Simulation summary

Crystal & Space group & observed & Method & Remark & Result \\
\hline
K$_{4}$NpS$_{8}$Y$_{3}$ & R$\bar{3}$m & - & r²SCAN+rVV10 & - & calculated band gap with spin-orbit coupling 0.70 eV \\
S$_{4}$Ta$_{3}$ & P6$_{3}$/m & - & r²SCAN & - & states at the Fermi level 0.44 per eV per atom \\
Au$_{5}$Ca$_{2}$Zn$_{12}$ & R$\bar{3}$m & - & r²SCAN & - & unscreened plasma energy of free electrons 4.55 eV; least unscreened plasma energy over polarisations 4.37 eV; lowest plasmon 11.19 eV; plasmonic quality −ε1/ε2 at 633 nm 1.2; sunlight absorbed by an opaque piece 24 %; daylight through a 10 nm film 26 % \\
Cl$_{6}$Re & R$\bar{3}$ & - & r²SCAN+rVV10 & - & magnetisation 0.070 T; spin polarisation at Fermi level 100 % \\
Mo$_{2}$TaVW$_{4}$ & P$\bar{4}$m2 & - & r²SCAN & metallic, and in good metals electrons carry most of the heat & electronic thermal conductivity by Wiedemann Franz at 300 K 150 W/(m K); bulk over shear modulus 2.28; longitudinal sound speed 5.38 km/s; transverse sound speed 2.83 km/s; mean sound speed 3.17 km/s; Debye temperature 376 K; minimum lattice thermal conductivity 0.98 W/(m K) \\
Ag$_{6}$BaCl$_{12}$ & R$\bar{3}$ & - & r²SCAN+rVV10 & - & formation energy -1.0 eV per atom \\
CuN4O10 & P21/m & - & r²SCAN+rVV10 & - & hole density of states mass 12 m_e; effective density of valence states at 300 K 1.1e+21 per cm³; distance to the next valence band of its spin 0.11 eV \\
AuMg$_{3}$Pt$_{2}$Sc$_{3}$ & P$\bar{6}$2m & - & r²SCAN & - & formation energy -0.8 eV per atom \\
CoFeO$_{6}$Sb & P$\bar{3}$1c & - & r²SCAN+U & - & site moments (Co) 1.04 μB; site moments (Fe) 4.05 μB; site moments (O) 0.08 μB \\
AgLaY$_{2}$ & P4mm & - & r²SCAN & - & net magnetic moment 0.0 μB per atom \\
MnRh5S8 & F-43m & - & r²SCAN & - & energy above hull 53 meV/atom; cohesive energy 4.51 eV/atom; density 5.61 g/cm³ \\
AgI$_{2}$Rb$_{3}$ & I4/mmm & - & r²SCAN+rVV10 & - & electron mass (in the ab plane) 0.37 m_e \\
B$_{2}$Co$_{5}$Fe$_{2}$Si & P4/mbm & - & r²SCAN & - & electrons per atom (filled shells, B 2p) 2.8; band centre from the Fermi level (filled shells, B 2p) -5.01 eV \\
Ag$_{2}$Au$_{3}$In & Pmmn & - & r²SCAN & - & states at the Fermi level 0.28 per eV per atom \\
C$_{8}$H$_{22}$N$_{2}$O$_{7}$ & P2$_{1}$ & - & r²SCAN+rVV10 & - & nearest neighbours (H–O) 0.97 Å; nearest neighbours (H–N) 1.01 Å; nearest neighbours (C–H) 1.09 Å; nearest neighbours (C–O) 1.24 Å \\
Fe$_{5}$Ni$_{6}$Pd & Cmmm & - & r²SCAN & - & bulk modulus 189 GPa \\
Li$_{2}$O$_{7}$W$_{2}$ & P$\bar{1}$ & band gap 4.03 eV (powder, UV-Vis diffuse reflectance), optical gap 4.03 eV (powder, absorption onset in UV-Vis diffuse reflectance) & HSE06 & - & calculated least direct gap 5.20 eV; calculated band gap with spin-orbit coupling 5.11 eV; calculated least direct gap with spin-orbit coupling 5.18 eV \\
Ba$_{2}$InN & Cmcm & - & r²SCAN+rVV10 & - & plasma frequency 2.13 eV; rms Fermi velocity 3.57 ×10⁵ m/s; resistivity times mean free path 44.1 ×10⁻¹⁶ Ω m²; lowest plasma frequency 1.37 eV; highest plasma frequency 3.10 eV; resistivity times mean free path along best axis 24.2 ×10⁻¹⁶ Ω m² \\
In$_{5}$Ni$_{2}$Zr$_{4}$ & P2/m & - & r²SCAN & - & volume 20 Å³ per atom \\
Al$_{2}$AuPd$_{8}$ & Immm & - & r²SCAN & - & mean Bader charge (Pd) -0.45 e; mean Bader charge (Au) -0.21 e; mean Bader charge (Al) 1.91 e \\
Al$_{6}$PtY & P4/mmm & - & r²SCAN & - & mean Bader charge (Y) 1.60 e; mean Bader charge (Pt) -4.32 e \\
In$_{5}$Sc$_{4}$Zr & P4/mmm & - & r²SCAN & - & states at the Fermi level 0.50 per eV per atom \\
Al$_{2}$GeLa$_{5}$ & I4/mcm & - & r²SCAN & - & nearest neighbours (Al–Al) 2.83 Å; nearest neighbours (La–La) 3.11 Å; nearest neighbours (La–Ge) 3.25 Å \\
Ba$_{6}$O$_{8}$Pu & Fm$\bar{3}$m & - & r²SCAN & - & electron density of states mass 7.7 m_e; effective density of conduction states at 300 K 5.4e+20 per cm³; distance to the next conduction band of its spin 0.06 eV; hole density of states mass 15 m_e; effective density of valence states at 300 K 1.5e+21 per cm³; distance to the next valence band of its spin 0.25 eV \\
AsPdRu & F$\bar{4}$3m & - & r²SCAN & - & states at the Fermi level 0.43 per eV per atom \\
Y5AgS8 & I-4 & - & r²SCAN & - & gap slope with pressure -41.3 meV/GPa; calculated gap slope with log volume 2.67 eV; hydrostatic bulk modulus 64.8 GPa \\
Cl$_{4}$ORb$_{2}$Se & Cmcm & - & r²SCAN+rVV10 & - & field gradient Vzz (Cl) 15.4 ×10²¹ V/m²; field gradient's asymmetry (Cl) 0.12; quadrupole coupling size (Cl) 30.5 MHz; highest NQR line (Cl) 15.3 MHz \\
LiDyW2O8 & P2/c & - & r²SCAN & 4f levels left out & energy above hull 0.0 meV/atom; density 7.62 g/cm³; formation energy with spin-orbit coupling -2.736 eV/atom \\
AgCl$_{4}$KTl$_{2}$ & Imma & - & r²SCAN+rVV10 & - & volume 28 Å³ per atom \\
LaS$_{4}$ScY$_{2}$ & P2/m & - & r²SCAN & - & shear modulus 44.2 GPa; Young's modulus 115 GPa; Poisson ratio 0.30; density 4.74 g/cm³; hydrostatic bulk modulus 94.5 GPa; universal anisotropy index 2.8 \\
BBe$_{2}$F$_{2}$NaO$_{3}$ & C2 & - & r²SCAN & - & energy above hull 6 meV/atom; cohesive energy 5.78 eV/atom; density 2.43 g/cm³ \\
Al$_{2}$CuF$_{2}$O$_{7}$Si$_{2}$ & Pnma & - & r²SCAN & - & elastic constant (C44) 96.5 GPa; elastic constant (C55) 92.2 GPa; elastic constant (C66) 77.1 GPa \\